Simulation summary

DFT (PBEsol) gives a Hf(V) center in cubic VGe3 (Pm-3n, #223) (25% Hf) a density of states within about 0.4 eV of the Fermi level of 0.688 states/eV per atom, a spin polarisation near the Fermi level of -0.56 %, a net spin moment of the cell of 5.519 μB and a largest spin moment on one atom of 1.555 μB. PET-OMat-S (machine-learned potential) predicts that triclinic MoCrW4N6 (P1, #1) has a volume of 10 Å³ per atom. DFT (PBE) predicts that the (100) surface of rutile HfO2 (P42/mnm) (7.3 Å film) has a computed smallest direct gap of 3.871 eV. When bulk HfO2 (phase not stated) is measured, the smallest direct gap is 5.9 eV. DFT-LDA gives trigonal PtPI (P3m1, #156) a density of states within about 0.2 eV of the Fermi level of 0.421 states/eV per atom and a mean Fermi velocity of 5.625 10⁵ m/s. LDA (VWN) predicts that Janus SnSSe (P3m1) has a computed smallest direct gap of 1.006 eV. DFT (PBE) predicts that Se substituting for As (next to 3 B and 1 Ga) in InGaBAs3 (P3m1) (1 in 12) has a substitution energy of -0.4 eV. PET-OMat-S (machine-learned potential) predicts that GaCl2 (Pnna) has a formation energy of -1.2 eV per atom. Experimentally, GaCl2 (Pnna) has a formation enthalpy of -168.2 kcal/mol for Ga2Cl4, or -1.216 eV/atom. DFT (PBE) predicts that the (110) facet of tetragonal Ag2AuTi (P4/mmm, #123) (4.8 Å film) has a density of states within about 0.2 eV of the Fermi level of 0.715 states/eV per atom, a spin polarisation near the Fermi level of 21.83 % and a largest spin moment on one atom of 1.227 μB. WC predicts that rhombohedral Cd3ZnAu4 (R-3m, #166) (remark: doubtful: it includes the strain energy of another functional's geometry) has an energy of mixing from AuCd and AuZn in the R-3m structure of 19.08 meV/atom. HSE06@PBE predicts that a Pb(In) center in a sheet of GaInSe2 (1 in 8) has a computed widest gap near the Fermi level of 0.780 eV, a computed gap between filled and empty levels of 0.728 eV, a net spin moment of the cell of 1 μB and a largest spin moment on one atom of 0.140 μB. DFT (PBE) gives the (11-20) facet of trigonal NiPdCo (P3m1, #156) (6.6 Å film) a work function of 4.5 eV. DFT (PBEsol) gives the (11-20) surface of GaAlNP (P3m1) (6.9 Å film) an electron affinity of 3.8 eV. r2SCAN+rVV10 predicts that the (111) facet of L12 Pt3Ag (Pm-3m, #221) (9.1 Å film) (remark: doubtful: it includes the strain energy of another functional's geometry) has a surface energy of 1.7 J/m². DFT (r2SCAN) predicts that a sheet of MoSeTe (remark: doubtful) has an electron affinity of 4.4 eV. PBE+D3(BJ) gives rhombohedral WSTe (R3m, #160) a volume of 20 Å³ per atom. PET-OMat-S (machine-learned potential) gives a neutral Si(C) center (site 1 of 3) in monoclinic Si5C3Ge2 (Cm, #8) (30-atom cell, from the pure elements) a formation energy of 1.4 eV. DFT (PBE) gives a neutral Li interstitial in CdInGaSe4 (I-4) (35-atom cell) a computed widest gap near the Fermi level of 1.108 eV and a computed gap between filled and empty levels of 0.000 eV. PW91 predicts that trigonal GeSiCSn (P3m1, #156) (remark: doubtful: it includes the strain energy of another functional's geometry) has a formation energy of 0.4 eV per atom. r2SCAN+rVV10 predicts that tetragonal VTi2N3 (I4/mmm, #139) has a density of states within about 0.2 eV of the Fermi level of 0.522 states/eV per atom. DFT (PBEsol) gives a neutral O(i) center in GaMo2C MAX phase (P63/mmc, #194) (32-atom cell) a density of states within about 0.4 eV of the Fermi level of 0.547 states/eV per atom. DFT-LDA gives the (11-20) facet of rhombohedral SnMgN2 (R3m, #160) (6.7 Å film) a computed band gap of 0.4 eV. In experiments on bulk SnMgN2 (alloy, Fm-3m), the band gap is 2.3 eV. DFT-LDA predicts that a sheet of orthorhombic SnGeSe2 (Pmc21, #26) (1 layer) has a cleavage energy of 0.5 J/m². DFT (r2SCAN) gives Hg substituting for Au in InAuSb2 (P3m1) (1 in 9) a density of states within about 0.4 eV of the Fermi level of 0.547 states/eV per atom. DFT (PBEsol) predicts that a Si(N) center (site 2 of 6) in monoclinic AlIn2N3 (Cm, #8) (8.33% Si) has a computed gap between filled and empty levels of 0.000 eV. DFT (PBE) predicts that a Hf(Y) center (site 2 of 2) in monoclinic NbTaY2O8 (C2, #5) (1 in 4) has a net spin moment of the cell of 1 μB and a largest spin moment on one atom of 0.343 μB. DFT-LDA gives the (100) facet of orthorhombic Al2GaAs3 (Imm2, #44) (6.1 Å film) (remark: doubtful: it includes the strain energy of another functional's geometry) a surface energy of 0.9 J/m². DFT-LDA gives a neutral v(Sn) center in trigonal SnSi3C4 (P3m1, #156) (32-atom cell, from the pure elements) (remark: doubtful: it includes the strain energy of another functional's geometry) a formation energy of 5.0 eV. DFT (r2SCAN) predicts that the (110) facet of tetragonal AlCrMo (I4mm, #107) (4.4 Å film) (remark: doubtful) has a density of states within about 0.2 eV of the Fermi level of 0.895 states/eV per atom. revPBE predicts that the (010) facet of orthorhombic PtZrSi2 (Pmc21, #26) (13.8 Å film) has a density of states within about 0.2 eV of the Fermi level of 0.630 states/eV per atom. DFT (r2SCAN) predicts that cubic AgAuCd2 (Fm-3m, #225) has a density of states within about 0.4 eV of the Fermi level of 0.240 states/eV per atom. DFT-LDA predicts that a sheet of hexagonal BP (P63/mmc, #194) (1 layer) has a formation energy of 0.1 eV per atom. PBE+D3(BJ) predicts that a K(Ca) center in tetragonal CaNa2OF2 (P4/mmm, #123) (under +1% of biaxial strain in the (001) plane (on the ordered crystal's own axes), 1 in 4) has a largest spin moment on one atom of 0.384 μB.